Calculations on the Cs-Sr-Bi compound CsSrBi in P4/nmm with r²SCAN+rVV10 yield a density of 4.84 g/cc and a cohesive energy E<sub>c</sub> of 2.66 eV/atom.

With DFT (r2SCAN), we obtain for Ag<sub>3</sub>NSeO<sub>3</sub> in R3c a cell volume per atom of 14.9 Å3/atom.

Experiment gives Bi2O3 (β, tetragonal, P-421c) a band gap of 2.58 eV. With r²SCAN+rVV10, we obtain for Bi2O3 in Iba2 a calculated minimum vertical gap between the valence and conduction bands of 2.68 eV.

Calculations on SmMnCoSiC in C2/m with DFT (PBEsol) yield a density of 7.58 g/cc and a N(E<sub>F</sub>) of 0.40 per eV per atom.

Calculations on the tantalum manganese silicide TaMnSi in P-62m with DFT (PBE) yield a shear modulus of 114 GPa and a modulus of elasticity of 287 GPa.

Calculations on the uranium rhenium carbide UReC<sub>2</sub> in Pnma with DFT (r2SCAN) yield a ΔH<sub>f</sub> of -0.26 eV/atom.

With DFT (r2SCAN), we obtain for WCoSi in Ama2 a density of 12.52 g/cc, an energy relative to competing phases of -67 meV per atom, a cohesive energy E<sub>c</sub> of 6.17 eV/atom and a N(E<sub>F</sub>) of 0.22 per eV per atom.

Calculations on the scandium sulfide ScS<sub>2</sub> in Pa-3 with DFT (PBE) yield a density of 2.94 g/cc, an energy relative to competing phases of 343 meV per atom and a cohesive energy E<sub>c</sub> of 4.68 eV/atom.

Calculations on Cr2Se3 in R-3c with a test of r²SCAN's magnetic order (no splitting calculated) yield a mean AM spin splitting at the HSE06 level of 0.000 eV.

With hybrid DFT (HSE06), we obtain for the chromium uranium tungsten oxide Cr<sub>2</sub>UWO<sub>8</sub> in P2 a calculated bandgap of 0.45 eV.

Calculations on Sr<sub>2</sub>Sb<sub>2</sub>O<sub>2</sub>S<sub>3</sub> in C2/c with DFT (r2SCAN) yield a cell volume per atom of 23.5 Å3/atom.

Calculations on (POCl<sub>3</sub>)<sub>2</sub>(Cl<sub>2</sub>) in P-1 with r²SCAN+D4 yield a density of 1.99 g/cc and an energy relative to competing phases of 18 meV per atom.

Calculations on the Y-Au-In compound Y<sub>3</sub>Au<sub>4</sub>In<sub>5</sub> in P-43m with DFT (r2SCAN) yield a density of 8.99 g/cc, a cohesive energy E<sub>c</sub> of 3.83 eV/atom and a N(E<sub>F</sub>) of 0.65 per eV per atom.

Calculations on ZrSeS in P3m1 with derived from diffusion Monte Carlo on cohesion (with LDA's fixed nodes, against r²SCAN+rVV10) yield a downward DMC correction to the cohesive energy of 0.07 eV/atom.

Experiment gives Cs2NaAlF6 (R-3m) a volume of 16.46 Å³/atom (diffraction). Calculations on the cesium sodium aluminum fluoride Cs<sub>2</sub>NaAlF<sub>6</sub> in Fm-3m with PBE0 yield a cell volume per atom of 16.2 Å3/atom.

With DFT (PBE), we obtain for the lithium niobium selenide Li<sub>3</sub>NbSe<sub>4</sub> in P-43m a shear modulus of 5.6 GPa and a modulus of elasticity of 14 GPa.